Simulation summary

crystal & space group & system & method & calculated electronic band gap [eV] & measured \\
\hline
Au2BrI & P-421m & +0.5% uniaxial strain along [110] & r2SCAN meta-GGA & 1.88 & - \\
GaNbO4 & C2/m & - & DFT-LDA & 3.84 & - \\
monoclinic CSi₃ & P2/m, monoclinic & - & HSE06 hybrid DFT & 0.00 & - \\
monoclinic In₃AsS₂Se₄ & Cm, monoclinic & - & r²SCAN+SOC & 0.73 & - \\
K2Li2TiTe4 & C222 & - & r²SCAN+D3(BJ)-ATM & 1.23 & - \\
tetragonal nickel platinum boride (NiPtB₂) & I4̄m2, tetragonal & at 4.5 gigapascals & r2SCAN meta-GGA & 0.00 & - \\
VMo2CrO6 & R3 & - & HSE06 hybrid DFT & 0.00 & - \\
monoclinic TiF₂Cl₂ & P2/c, monoclinic & at 4.5 gigapascals & r²SCAN+D3(BJ) & 2.78 & - \\
monoclinic Au₂ZnSiSe₂S₂ & C2, monoclinic & fixed Ag₂ZnSiSe₂S₂ cell & rev-vdW-DF2 & 0.72 & - \\
orthorhombic Ti-Ag compound TiAg & Pmma, orthorhombic & +2.4% (010) biaxial strain, out-of-plane dimension fixed & HSE03 & 0.00 & - \\
CdZnS2 & P3m1 & -1% biaxial strain in the (0001) plane & HSE06 hybrid DFT & 2.30 & - \\
C2BrNO & P-1 & at 1.5 GPa & HSE06+D3 & 4.14 & - \\
hexagonal lithium strontium phosphide (LiSrP) & P6̄m2, hexagonal & - & QSGW & 1.93 & - \\
orthorhombic silver thallium telluride (AgTlTe) & Pnma, orthorhombic & - & HSE06 hybrid DFT & 1.12 & - \\
orthorhombic SnGe₃Si₆ & Imm2, orthorhombic & (100) in-plane biaxial strain of -3% & r²SCAN+rVV10 & 0.00 & - \\
MgZn2O3 & Cmc21 & - & HISS+SOC & 4.08 & MgZn2O3 (alloy, P63mc): band gap 3.99 eV (film, optical transmission) \\
rhombohedral CaMgAsI & R3̄m, rhombohedral & - & rVV10 & 1.82 & - \\
cubic BS & Fm3̄m, cubic & - & r²SCAN+rVV10 & 0.00 & BS (rhombohedral layered r-BS, R-3m): band gap 3.1 eV (powder, 300 K, UV-visible absorption spectroscopy) \\
monoclinic hafnium titanium selenide (HfTiSe₄) & P2/m, monoclinic & - & HSE06+D3(BJ) & 0.20 & - \\
triclinic Li₂ScTlS₂Se₂ & P1, triclinic & -0.75% uniaxial deformation along [010] & v2-sregTM & 1.82 & - \\
rhombohedral lutetium bismuth oxide (LuBiO₃) & R3c, rhombohedral & - & HSE06 hybrid DFT & 4.25 & - \\
zinc-blende BAs & - & (110) in-plane biaxial strain of +2% & GFN1-xTB (tight binding) & 1.14 & unstrained BAs (zincblende, F-43m): band gap 1.82 eV \\
orthorhombic Ti-Ag-In-Sn compound TiAgInSn & Pmmm, orthorhombic & - & r2SCAN meta-GGA & 0.00 & - \\
tetragonal Y-Ag-Au-In compound Y₃AgAuIn & I4/mmm, tetragonal & - & SOGGA & 0.00 & - \\
tetragonal KCdCl₂Br & P4/mmm, tetragonal & - & HLE17 & 2.51 & - \\
Zn4As2IBr & I-4 & +1.6% biaxial strain in the (100) plane & GW (G₀W₀@HSE06) & 2.53 & - \\
Nb8Cu3Ag & I4mm & - & DFT-LDA & 0.00 & - \\
Al2In2PAs3 & C2/m & +3.6% biaxial strain in the (001) plane & LDA (VWN) & 0.00 & - \\
triclinic Au₄Se₄BrCl₃ & P1, triclinic & - & HSE06+D3(BJ) & 1.13 & - \\
rhombohedral barium lead telluride (BaPbTe₂) & R3̄m, rhombohedral & - & DD-r²SCANH & 2.43 & - \\
CV2 & P-3m1 & +1% uniaxial strain along [0001] & HSE06 hybrid DFT & 0.00 & unstrained VC0.5 (alloy, orthorhombic, Pbcn): band gap 0 eV (a metal, no gap) \\
monoclinic GeCO₂Cl & C2/m, monoclinic & - & TPSSh & 3.43 & - \\